DFT results

Crystal; Space group; Case; Functional; Remark; Formation energy from the elements [eV per atom]; observed
ordered ZnSe0.5S0.5; P3m1, No. 156; P3m1 configuration, 38% heteroatomic pairs; PBE+D4; doubtful: it includes the strain energy of another functional's geometry; -0.82; -
bismuth tantalum oxide (BiTaO4); I4_1/amd, No. 141; -; MACE-MPA-0 (machine-learned potential); -; -2.26; -
intermetallic AlSn; R-3m, No. 166; -; r2SCAN meta-GGA; doubtful: it includes the strain energy of another functional's geometry; 0.34; -
GeZr2O6; Immm, No. 71; -; DFT (PBE); -; -2.49; -
lutetium aluminum oxide (LuAlO3); P6_3/mmc, No. 194; -; revPBE; -; -3.10; -
W2Nb2GeSi7; Pm; -; DFT (PBEsol); -; -0.47; -
SiC; P3m1; -; DFT (PBEsol); -; -0.25; SiC (phase not stated): formation enthalpy -65.3 kJ/mol (298 K)
intermetallic Ag2CuSn; P-6m2, No. 187; -; MS2; doubtful: it includes the strain energy of another functional's geometry; 0.15; -
lanthanum yttrium titanium oxide (LaYTi2O6); Fm-3m, No. 225; -; SevenNet-0 (machine-learned potential); -; -3.11; -
InAl3As2P2; C2; -; PET-OMAD-S+D3(BJ) (machine-learned potential); -; -0.36; -
strontium niobium tin oxide (Sr2NbSnO6); P4/mmm, No. 123; -; r2SCAN meta-GGA; doubtful: it includes the strain energy of another functional's geometry; -2.74; -
CsRbMg2Cl6; P-6m2; -; DFT-LDA; -; -2.13; -
ZrSeTe; P-6m2; -; DFT (PBE); doubtful: it includes the strain energy of another functional's geometry; -1.05; -
CuBO2; P2_1/c, No. 14; -; r2SCAN meta-GGA; -; -1.69; -
intermetallic Cu5Co3; P-6m2, No. 187; -; DFT (PBE); -; 0.41; -
HGaO2; Pa-3; -; DFT-LDA; doubtful: it includes the strain energy of another functional's geometry; -1.81; HGaO2 (Pnma): formation enthalpy -705.1 kJ/mol (powder, from solubility measurements and heat-capacity entropy)